fcc Ca (space group Fm-3m) / PBE+D3 / average volume per atom: 41 Å³ per atom [experiment: volume 43.63 Å³/atom (299 K, diffraction)]